DFT results

At the r2SCAN+rVV10 level, the (110) surface of AlSb (space group F-43m) shows an electron affinity χ from a semilocal functional of 3.62 eV and an ionisation potential from a semi-local functional of 5.06 eV. In the lab, it shows an electron affinity of 3.6 eV (single crystal, (110) face, 300 K) and an ionisation energy of 5.22 eV ((110) face).